{"compound": "AuCs3Rb2Sb2", "space_group": "R-3m", "method": "r²SCAN", "atomic volume [Å^3/atom]": 43.4}
{"compound": "Cu2STe2", "space_group": "C2/m", "system": "(001) biaxial strain, ε = -1.5%", "method": "r²SCAN", "atomic volume [Å^3/atom]": 22.4}
{"compound": "BaCa2NbO9SrTa", "space_group": "P3m1", "method": "AM05", "atomic volume [Å^3/atom]": 15.6}
{"compound": "CoCu2", "space_group": "P-3m1", "method": "EAM (force field)", "atomic volume [Å^3/atom]": 12.1}
{"compound": "LaRhSi", "space_group": "P4/nmm", "method": "r²SCAN", "remark": "doubtful: it relaxed to a cell whose proportions differ from the given one's by over 8%", "atomic volume [Å^3/atom]": 22.1}
{"compound": "CsK2Br3", "space_group": "Immm", "method": "mBEEF", "atomic volume [Å^3/atom]": 41.3}
{"compound": "PdSeTe", "space_group": "P3m1", "method": "HSE06", "atomic volume [Å^3/atom]": 22.0}
{"compound": "BaAg2GeSSe3", "space_group": "P1", "system": "+1% uniaxial strain along [100]", "method": "r²SCAN", "atomic volume [Å^3/atom]": 26.4}
{"compound": "CuGaO6W2", "space_group": "R3", "system": "(0001) biaxial strain, ε = +0.8%", "method": "HSE06", "atomic volume [Å^3/atom]": 10.6}
{"compound": "NbNiSi", "space_group": "P4/nmm", "method": "HSE06", "atomic volume [Å^3/atom]": 13.4}
{"compound": "CaLaNi2Si4", "space_group": "Amm2", "method": "r²SCAN", "atomic volume [Å^3/atom]": 17.4}
{"compound": "CuO", "space_group": "P42/mmc", "method": "GGA-PBEsol", "atomic volume [Å^3/atom]": 10.7, "lab value": "CuO (C2/c): volume 9.85 Å³/atom (diffraction)"}
{"compound": "rutile-type O2Ru", "system": "(110) biaxial strain, ε = -1.5%", "method": "GFN1-xTB (tight binding)", "atomic volume [Å^3/atom]": 10.4, "lab value": "unstrained O2Ru (P42/mnm): volume 10.45 Å³/atom (diffraction)"}
{"compound": "Bi2F12Mg", "space_group": "P-1", "method": "HSE06+D3(BJ)", "atomic volume [Å^3/atom]": 14.0}
{"compound": "MoRuTiV", "space_group": "F-43m", "method": "MACE-MPA-0 (machine-learned potential)", "atomic volume [Å^3/atom]": 14.5}
{"compound": "BaLi2O4Ti", "space_group": "I-42m", "method": "GGA-PBEsol", "atomic volume [Å^3/atom]": 13.0}
{"compound": "CuAu-type IrNb", "system": "-1.5% [100] uniaxial strain", "method": "LDA", "atomic volume [Å^3/atom]": 15.2, "lab value": "unstrained IrNb (P4/mmm): volume 15.65 Å³/atom (diffraction)"}
{"compound": "ordered Sr2MgSb0.5As1.5", "space_group": "Cm", "method": "PET-OMat-S (machine-learned potential)", "atomic volume [Å^3/atom]": 30.7}
{"compound": "Sc3Ru2Zn", "space_group": "P4/mmm", "method": "GGA-PBEsol", "atomic volume [Å^3/atom]": 16.6}
{"compound": "BaMg", "space_group": "Pmma", "method": "r²SCAN", "atomic volume [Å^3/atom]": 42.0}
{"compound": "half-Heusler GeHfPt", "system": "(111) biaxial strain, ε = +2.4%", "method": "r²SCAN", "atomic volume [Å^3/atom]": 19.8}
{"compound": "GaInN6Sc4", "space_group": "Cm", "method": "PET-OMat-S (machine-learned potential)", "atomic volume [Å^3/atom]": 13.6}
{"compound": "BiNb6Sn", "space_group": "Pm-3", "method": "GGA-PBEsol", "atomic volume [Å^3/atom]": 18.5}
{"compound": "ordered CdS0.25Se0.5Te0.25", "space_group": "R3m", "system": "(10-10) biaxial strain, ε = +2%", "method": "HSE06", "atomic volume [Å^3/atom]": 30.2}
{"compound": "O8Sn2TiV", "space_group": "Immm", "method": "r²SCAN", "atomic volume [Å^3/atom]": 11.1}
{"compound": "Sr2CaAu", "space_group": "Amm2", "method": "r2SCAN+SOC", "atomic volume [Å^3/atom]": 39.9}
{"compound": "AlPtY", "space_group": "P-62m", "method": "r²SCAN", "atomic volume [Å^3/atom]": 19.6}
{"compound": "AgBrCl3Ga", "space_group": "P1", "system": "-2% [100] uniaxial strain", "method": "HSE06", "atomic volume [Å^3/atom]": 33.3}
{"compound": "V3Zn", "space_group": "Cmmm", "method": "MS-B86bl", "atomic volume [Å^3/atom]": 13.5}
{"compound": "BiNbO4", "space_group": "I41/a", "method": "MS-B86bl", "atomic volume [Å^3/atom]": 13.7, "lab value": "BiNbO4 (P-1): volume 13.55 Å³/atom (diffraction)"}
{"compound": "ordered In0.75Al0.25P0.75As0.25", "space_group": "Pmm2", "method": "PET-OMat-S (machine-learned potential)", "atomic volume [Å^3/atom]": 25.6}
{"compound": "Au2Cu3In", "space_group": "P-62m", "method": "r²SCAN", "atomic volume [Å^3/atom]": 15.3}